First-principles data

| Compound | Space group | System | Theory | Remark | Result | measured |
|---|---|---|---|---|---|---|
| lithium aluminum disulfide (LiAlS₂) | R3m | - | PBE+D4 | doubtful: it includes the strain energy of another functional's geometry | E_f -1.22 eV per atom | - |
| Ge3N4 | I-43d | neutral Ge vacancy, 28-atom cell, N-rich | PBEsol | - | ΔEf 7.97 eV | - |
| TaVO₅ | Pnma | neutral vanadium monovacancy, 28 atoms per supercell | HSE06 | doubtful: the cell, or its vacuum, may be too small for this result | calculated largest eigenvalue gap in the neighborhood of the Fermi level 2.646 eV; calculated energy gap between occupied and unoccupied states 2.646 eV; maximum site-projected spin moment 0.829 μ_B | - |
| manganese metagermanate ilmenite | - | Sb dopant on a Ge site, substitution level 1/8 | LDA | - | calculated largest eigenvalue gap in the neighborhood of the Fermi level 0.375 eV; calculated energy gap between occupied and unoccupied states 0.000 eV | - |
| Mg4AlIn3P4O20 | P1 | - | PBEsol | - | atomic volume 13.4 Å^3/atom | - |
| 4H-stannic sulfide | - | 2D form, number of layers: 4 | HSEsol | - | calculated band gap Eg 1.98 eV | bulk SnS2 (4-layer polytype, P63mc): band gap = 2.22 eV (optical absorption) |
| Pd₂GeSi | Pmc2₁ | (010) surface, film thickness 18.8 Å | PBE | - | mean nearest-neighbor separation 2.472 Å; slab thickness between the outermost nuclei 17.68 Å; shortest interatomic contact 2.378 Å | - |
| WMo | Cmmm | (100) surface, film thickness 9.4 Å | PBEsol | - | workfunction 4.14 eV | - |
| In | R-3m | (10-11) surface, 14.4 Å film | RPBE | - | workfunction 3.72 eV | In (I4/mmm): work function = 4.12 eV |
| RhCo | P6̄m2 | - | PBEsol | - | net spin moment 1.23 Bohr magnetons per atom | - |
| SrCuNiAs₂ | I4̄m2 | - | PBEsol | - | E_f -0.60 eV per atom | - |
| Ga₂AlP₃ | I4̄m2 | (100) surface, film thickness 5.8 Å | HSE06@PBE | - | calculated Eg (direct) 1.376 eV | - |